{"formula": "CdZnGeSiO6", "sg": "No. 146", "xc": "WC", "remark": "doubtful", "harmonic mean of the directional hole effective masses [m₀]": 2.263}
{"formula": "MoWS2Te2", "sg": "P-6m2", "case": "+1.5% biaxial strain in the (0001) plane, other dimensions held", "xc": "PBE+D3(BJ)", "remark": "without LO-TO splitting", "top zone-centre optical mode [cm-1]": 401}
{"formula": "SnCu2Au", "sg": "No. 38", "case": "-0.5% biaxial strain in the (001) plane", "xc": "PET-OMat-S (machine-learned potential)", "energy relative to the unstrained structure [meV atom⁻¹]": 0.179, "mean in-plane normal stress in the tension-positive convention [GPa]": -0.348}
{"formula": "Al2FeLaO6", "sg": "No. 121", "xc": "DFT-PBEsol", "remark": "not the ground state", "ρ [g/cm³]": 5.733, "average nearest-neighbor distance ⟨dNN⟩ [Å]": 1.961, "lattice constant a [Å]": 5.210, "length of lattice vector c [Å]": 7.356, "average distance from the Fe site to its 8 nearest neighbors [Å]": 2.344}
{"formula": "Zr2PbBaO6", "sg": "No. 38", "xc": "MACE-MPA-0+D3(BJ) (machine-learned potential)", "ΔHf [eV atom⁻¹]": -3.06}
{"formula": "Ga3AlAsP2Sb", "sg": "Aem2", "xc": "DFT-PBEsol", "volume [A^3/atom]": 22.7}
{"formula": "YAgSTe", "sg": "No. 160", "xc": "DFT-PBEsol", "volume [A^3/atom]": 23.6}
{"formula": "anatase-type SnO2", "sg": "I41/amd", "xc": "DFT-PBE", "remark": "without LO-TO splitting", "top zone-centre optical mode [cm-1]": 699, "lab value": "SnO2 (rutile, P42/mnm): highest zone-centre phonon 776 cm⁻¹ (B2g Raman)"}
{"formula": "Au4Ru", "sg": "No. 166", "case": "+1.5% biaxial strain in the (0001) plane, other dimensions held", "xc": "DFT-r2SCAN", "D(E) averaged from about 0.2 eV below to about 0.2 eV above EF [states/eV per atom]": 0.511, "spin polarization around the Fermi energy [%]": -24.00, "maximum spin magnetic moment on a single atom [Bohr magnetons]": 1.521}
{"formula": "AlIrRuTi", "sg": "No. 99", "case": "+2% uniaxial strain along [110]", "xc": "DFT-r2SCAN", "lowest Γ-point phonon frequency excluding acoustic modes (imaginary reported as negative) [cm-1]": 135.5}
{"formula": "LiInO2", "sg": "I41/amd", "case": "+2.4% biaxial strain in the (001) plane, other dimensions held", "xc": "PET-OMat-S (machine-learned potential)", "energy relative to the unstrained structure [meV atom⁻¹]": 11.14, "mean in-plane normal stress in the tension-positive convention [GPa]": 6.113}
{"formula": "MoPt2-type Pt2V", "sg": "No. 71", "xc": "DFT-PBE", "volume [A^3/atom]": 14.8, "lab value": "volume 14.39 Å³/atom (diffraction)"}
{"formula": "WZrHf2C4", "sg": "No. 12", "xc": "DFT-PBE", "ρ [g/cm³]": 11.77, "average nearest-neighbor distance ⟨dNN⟩ [Å]": 2.255, "lattice constant a [Å]": 10.76, "unit cell dimension b [Å]": 3.236, "length of lattice vector c [Å]": 5.602, "β angle of the conventional unit cell [degrees]": 100.1}
{"formula": "ZrSiCSn", "sg": "No. 31", "xc": "MACE-MPA-0 (machine-learned potential)", "remark": "without LO-TO splitting", "top zone-centre optical mode [cm-1]": 645}
{"formula": "Pt3Ru5", "sg": "No. 187", "xc": "DFT-r2SCAN", "calculated energy gap [eV]": 0.00}
{"formula": "AgMn3N", "sg": "No. 115", "xc": "DFT-HSE06", "maximum spin magnetic moment on a single atom [Bohr magnetons]": 3.990, "lab value": "AgMn3N (Pm-3m): ordered moment 3.1 μB (powder, for Mn, 4.2 K, neutron diffraction)"}
{"formula": "orthorhombic perovskite barium titanium oxide", "xc": "MACE-MPA-0 (machine-learned potential)", "volume [A^3/atom]": 13.5, "lab value": "volume 12.87 Å³/atom (diffraction)"}
{"formula": "InGaO3", "sg": "R3c", "case": "-0.8% uniaxial strain along [11-20]", "xc": "HSE06@PBE", "calculated Eg (direct) [eV]": 3.393, "lab value": "unstrained InGaO3 (β-Ga2O3 type, C2/m): band gap 3.3 eV (approximate)"}
{"formula": "Ti3ZnLa2O10", "sg": "No. 119", "case": "-0.5% biaxial strain in the (001) plane", "xc": "DFT-PBE", "lattice constant a [Å]": 3.822, "length of lattice vector c [Å]": 27.61, "ρ [g/cm³]": 5.327, "average nearest-neighbor distance ⟨dNN⟩ [Å]": 1.988, "min. La–1NN distance [Å]": 2.509, "longest La–X distance (X = first-shell neighbor) [Å]": 2.932}
{"formula": "TaPt2Se6", "sg": "C2/m", "xc": "optB88-vdW", "D(E) averaged from about 0.2 eV below to about 0.2 eV above EF [states/eV per atom]": 0.496}
{"formula": "Ti3HfSe6S2", "case": "2D sheet, on the lattice of HfSn3Se6S2", "xc": "DFT (LDA)", "conduction band minimum below the vacuum level [eV]": 5.73}
{"formula": "GaIn2As3", "sg": "No. 156", "xc": "DFT-PBEsol", "K0 [GPa]": 59}
{"formula": "NiCoTe2", "sg": "No. 164", "case": "+2% uniaxial strain along [0001], other dimensions held", "xc": "DFT-PBE", "D(E) averaged from about 0.2 eV below to about 0.2 eV above EF [states/eV per atom]": 0.817, "average band velocity magnitude at EF [10⁵ m/s]": 3.229, "energy relative to the unstrained structure [meV atom⁻¹]": 3.452, "axial stress under uniaxial loading (tensile positive) [GPa]": 2.991}
{"formula": "Sr2CdAlBi4", "sg": "I-4m2", "case": "-4.5% biaxial strain in the (001) plane", "xc": "DFT-PBE", "volume [A^3/atom]": 30.7}